First-principles data

HSE06@PBE predicts that an isolated sheet of YLuCl6 in #5 (2 layers) has a theoretical E_g (direct) of 6.499 eV. HSE03 predicts that the (010) surface of Y2ScInN4 in #12 (5.0 Å film) (remark: doubtful: the step to a band edge, which was taken from another method's bands, may not hold here) has a theoretical E_g (direct) of 0.697 eV. HSE06@PBE predicts that the (010) surface of orthorhombic lithium indium diselenide (8.4 Å film) has a theoretical E_g (direct) of 2.793 eV. Experimentally, bulk LiInSe2 (Pna21) has a band gap of 2.83 eV (300 K, UV-vis-NIR transmission). WC gives the (010) surface of ZrTiO4 in P21/m (3.6 Å film) a theoretical E_g (direct) of 3.675 eV. Experimentally, bulk ZrTiO4 (alloy, Pbcn) has a band gap of 3.65 eV (diffuse reflectance at room temperature).